Simulation summary

Q: What does r2SCAN give for a substitutional Bi impurity at the Cd site in cadmium indium oxide (CdIn₂O₄) (space group I4₁/amd, no. 141) (substitution level 1/4)?
A: The a-axis lattice constant is 6.567 angstrom, the cell length c is 9.275 angstrom, the doped-site bond distance d_avg, averaged over the 4 nearest neighbours is 2.250 angstrom and the relative change in volume per atom is 2.707 %.

Q: What does r2SCAN give for UCr₆P₄ (space group P6̄m2, no. 187)?
A: The a-axis lattice constant is 7.068 angstrom and the cell length c is 3.187 angstrom.

Task: estimate the r2SCAN result for Hf substituting for Ta in TaIrCoAl (space group P4mm) (1 in 8).
Answer: a-axis lattice constant 2.867 angstrom, cell length c 6.682 angstrom, doped-site bond distance d_avg, averaged over the 12 nearest neighbours 2.809 angstrom and relative change in volume per atom 0.689 %

Task: estimate the PBEsol result for Co₃Pt₃Ni₂ (space group Immm, no. 71).
Answer: a-axis lattice constant 3.628 angstrom, cell parameter along the b axis 3.705 angstrom, cell length c 14.70 angstrom, ρ_calc 14.79 g/cm³, nearest-neighbor distance averaged over all atoms 2.547 angstrom and shortest nearest-neighbor distance 2.524 angstrom

Task: estimate the r2SCAN result for ordered Ge₀.₅Si₀.₅O₂ (space group P2₁/c, no. 14).
Answer: a-axis lattice constant 5.104 angstrom, cell parameter along the b axis 4.309 angstrom, cell length c 5.104 angstrom, ρ_calc 5.335 g/cm³, nearest-neighbor distance averaged over all atoms 1.783 angstrom and lattice angle β of the conventional cell 114.0 degrees

Q: What does r2SCAN give for Cu substituting for Al in AlB2 (space group P6/mmm) (1 in 8)?
A: The a-axis lattice constant is 2.997 angstrom, the cell length c is 3.244 angstrom, the doped-site bond distance d_avg, averaged over the 12 nearest neighbours is 2.384 angstrom and the relative change in volume per atom is -0.255 %.

Task: estimate the PBEsol result for a substitutional Ce impurity at the Zr site in AlB2-type zirconium boride (substitution level 1/8).
Answer: a-axis lattice constant 3.173 angstrom, cell length c 3.580 angstrom, doped-site bond distance d_avg, averaged over the 12 nearest neighbours 2.607 angstrom and relative change in volume per atom 3.249 %

Task: estimate the r2SCAN result for PdNi₃Ga₃Al (space group R3, no. 146).
Answer: a-axis lattice constant 6.593 angstrom and cell length c 8.180 angstrom

Q: What does r2SCAN give for a substitutional Al impurity at the vanadium site in scheelite-type scandium orthovanadate (substitution level 1/8)?
A: The a-axis lattice constant is 4.858 angstrom, the cell length c is 10.60 angstrom, the doped-site bond distance d_avg, averaged over the 4 nearest neighbours is 1.784 angstrom and the relative change in volume per atom is 0.107 %.

Task: estimate the r2SCAN result for a substitutional Sb impurity at the Mg site in MgCd₂Hg₂S₅ (space group I4̄m2, no. 119) (substitution level 1/5).
Answer: a-axis lattice constant 4.183 angstrom, cell length c 29.23 angstrom, doped-site bond distance d_avg, averaged over the 4 nearest neighbours 2.658 angstrom and relative change in volume per atom 2.052 %

Task: estimate the r2SCAN result for Fe₈Pt (space group I4/mmm, no. 139).
Answer: a-axis lattice constant 8.726 angstrom and cell length c 2.897 angstrom

As measured, MgCo (Fd-3m) has a = 11.434 Å (diffraction).
Task: estimate the PBEsol result for MgCo (space group Fd3̄m, no. 227).
Answer: a-axis lattice constant 11.20 angstrom

Q: What does PBEsol give for Pd6SeS (space group Amm2)?
A: The a-axis lattice constant is 6.058 angstrom, the cell parameter along the b axis is 7.528 angstrom, the cell length c is 5.457 angstrom, the ρ_calc is 10.00 g/cm³, the nearest-neighbor distance averaged over all atoms is 2.343 angstrom and the Se–neighbour distance averaged over the 6 closest atoms is 2.411 angstrom.

Q: What does r2SCAN give for N substituting for O (next to 3 Ga and 1 Ni) in NiGa2O4 (space group Imma) (1 in 16) (remark: not the ground state)?
A: The a-axis lattice constant is 5.820 angstrom, the cell parameter along the b axis is 5.898 angstrom, the cell length c is 8.179 angstrom, the doped-site bond distance d_avg, averaged over the 4 nearest neighbours is 1.932 angstrom and the relative change in volume per atom is -0.323 %.

Task: estimate the r2SCAN result for Ga₄Al₃N₇ (space group R3m, no. 160).
Answer: a-axis lattice constant 3.144 angstrom and cell length c 53.95 angstrom

Q: What does r2SCAN give for a substitutional Cs impurity at the K site in potassium metaniobate (KNbO₃) (space group Amm2, no. 38) (substitution level 1/6)?
A: The a-axis lattice constant is 3.972 angstrom, the cell parameter along the b axis is 5.782 angstrom, the cell length c is 5.823 angstrom, the doped-site bond distance d_avg, averaged over the 12 nearest neighbours is 2.920 angstrom and the relative change in volume per atom is 2.760 %.

Q: What does PBEsol give for LaMnSbO₆ (space group P312, no. 149)?
A: The a-axis lattice constant is 5.119 angstrom and the cell length c is 5.183 angstrom.

Q: What does r2SCAN give for a substitutional Hf impurity at the Y site (site 1 of 2) in LaY₄In₅ (space group P4/mmm, no. 123) (substitution level 1/16)?
A: The a-axis lattice constant is 3.743 angstrom, the cell length c is 19.29 angstrom, the doped-site bond distance d_avg, averaged over the 8 nearest neighbours is 3.111 angstrom and the relative change in volume per atom is -1.100 %.

Task: estimate the HSE06 result for H₆AlO₄I (space group C2/c, no. 15).
Answer: a-axis lattice constant 9.568 angstrom, cell parameter along the b axis 14.07 angstrom and cell length c 5.207 angstrom

Task: estimate the r2SCAN+D3(BJ) result for a substitutional P impurity at the Se site in 2H-niobium(IV) selenide (substitution level 1/16).
Answer: a-axis lattice constant 3.492 angstrom, cell length c 12.46 angstrom, doped-site bond distance d_avg, averaged over the 3 nearest neighbours 2.445 angstrom and relative change in volume per atom 1.014 %

Task: estimate the r2SCAN result for a substitutional S impurity at the Se site (next to 3 Cd and 1 Mg) in MgCd₆ZnSe₈ (space group P4̄2m, no. 111) (substitution level 1/16).
Answer: a-axis lattice constant 6.035 angstrom, cell length c 12.06 angstrom, doped-site bond distance d_avg, averaged over the 4 nearest neighbours 2.540 angstrom and relative change in volume per atom -0.817 %

Task: estimate the r2SCAN result for Si substituting for Ge in ZrCuGeAs (space group P4/nmm) (25% Si).
Answer: a-axis lattice constant 3.694 angstrom, cell length c 9.694 angstrom, doped-site bond distance d_avg, averaged over the 8 nearest neighbours 2.729 angstrom and relative change in volume per atom -0.684 %

Q: What does r2SCAN give for V₆CoRh (space group Pm3̄, no. 200)?
A: The a-axis lattice constant is 4.691 angstrom, the ρ_calc is 7.522 g/cm³, the nearest-neighbor distance averaged over all atoms is 2.386 angstrom and the Co–neighbour distance averaged over the 12 closest atoms is 2.614 angstrom.

Q: What does r2SCAN give for a substitutional Al impurity at the Cu site in Cu₂SiTe₄ (space group P4̄2m, no. 111) (substitution level 1/8)?
A: The a-axis lattice constant is 5.977 angstrom, the cell length c is 5.506 angstrom, the doped-site bond distance d_avg, averaged over the 4 nearest neighbours is 2.628 angstrom and the relative change in volume per atom is 1.485 %.

Task: estimate the r2SCAN result for Cu₂GaAlTe₄ (space group I4̄2m, no. 121).
Answer: a-axis lattice constant 6.040 angstrom and cell length c 12.01 angstrom

Measurements on Nb3Au (Pm-3n) find a = 5.21 Å (A15).
Task: estimate the r2SCAN result for Nb3Au (space group Pm-3n).
Answer: a-axis lattice constant 5.213 angstrom, ρ_calc 11.15 g/cm³, nearest-neighbor distance averaged over all atoms 2.684 angstrom and Nb–neighbour distance averaged over the 14 closest atoms 3.029 angstrom

Task: estimate the r2SCAN result for Ge substituting for Ga in Sc3Zn7Ga2 (space group C2/m) (1 in 6).
Answer: a-axis lattice constant 9.082 angstrom, cell parameter along the b axis 5.244 angstrom, cell length c 8.822 angstrom, doped-site bond distance d_avg, averaged over the 6 nearest neighbours 2.599 angstrom and relative change in volume per atom 0.374 %

Q: What does r2SCAN give for Ac₂VAlO₆ (space group Fm3̄m, no. 225)?
A: The a-axis lattice constant is 7.826 angstrom.

Q: What does r2SCAN give for a substitutional Hf impurity at the Zr site in Sc₄ZrRh₅ (space group P4/mmm, no. 123) (substitution level 1/4)?
A: The a-axis lattice constant is 3.246 angstrom, the cell length c is 15.97 angstrom, the doped-site bond distance d_avg, averaged over the 8 nearest neighbours is 2.774 angstrom and the relative change in volume per atom is -0.142 %.

Task: estimate the r2SCAN result for Ba4AsSe2Cl (space group P2/m).
Answer: a-axis lattice constant 8.082 angstrom, cell parameter along the b axis 4.719 angstrom and cell length c 8.119 angstrom

Q: What does r2SCAN give for a substitutional W impurity at the Sc site in Sc₂NO (space group R3̄m, no. 166) (substitution level 1/26)?
A: The a-axis lattice constant is 3.152 angstrom, the cell length c is 15.52 angstrom, the doped-site bond distance d_avg, averaged over the 6 nearest neighbours is 2.258 angstrom and the relative change in volume per atom is -0.390 %.

Q: What does r2SCAN give for a substitutional Si impurity at the Sb site in InAlPSb (space group P222₁, no. 17) (substitution level 1/8)?
A: The a-axis lattice constant is 5.992 angstrom, the cell parameter along the b axis is 6.031 angstrom, the cell length c is 5.941 angstrom, the doped-site bond distance d_avg, averaged over the 4 nearest neighbours is 2.500 angstrom and the relative change in volume per atom is -1.567 %.